* monoclinic Tl3Np2ZrS6 (C2/m): r²SCAN+rVV10 saturation magnetic polarisation J_s 0.34 T, spin polarisation P(E_F) 100 %
* cubic CoNiIrGa (F-43m): r2SCAN saturation magnetic polarisation J_s 0.63 T, spin polarisation P(E_F) -32 %
* CuCr3O8 (C2/m): r²SCAN+U saturation magnetic polarisation J_s 0.24 T
* Ba6PtZn (P-31c): r2SCAN saturation magnetic polarisation J_s 0.005 T, spin polarisation P(E_F) 10 %
* tetragonal CuGaCrSe4 (P4122): r2SCAN saturation magnetic polarisation J_s 0.20 T, spin polarisation P(E_F) 36 %
* monoclinic Ca2CuSi (P21/m): r2SCAN saturation magnetic polarisation J_s 0.038 T, spin polarisation P(E_F) 5 %
* tetragonal TaNi12In3 (P4/mmm): r2SCAN saturation magnetic polarisation J_s 0.099 T, spin polarisation P(E_F) -59 %
* rhombohedral TiTa4 (R-3m): r2SCAN saturation magnetic polarisation J_s 0.063 T, spin polarisation P(E_F) 4 %
* tetragonal V5W4Fe (P4/mmm): r2SCAN saturation magnetic polarisation J_s 0.030 T, spin polarisation P(E_F) 7 %
* monoclinic Cu3SnBr2F6 (C2/m): r²SCAN+U saturation magnetic polarisation J_s 0.050 T, spin polarisation P(E_F) -82 %
* orthorhombic MnFeB2 (Pmc21): r2SCAN saturation magnetic polarisation J_s 1.53 T, spin polarisation P(E_F) 11 %; vs observed: MnFeB2 (alloy, Pnma): saturation moment per atom 0.6816 μB (magnetometry)
* tetragonal CrMnFe (I4mm): r2SCAN saturation magnetic polarisation J_s 1.08 T, spin polarisation P(E_F) -16 %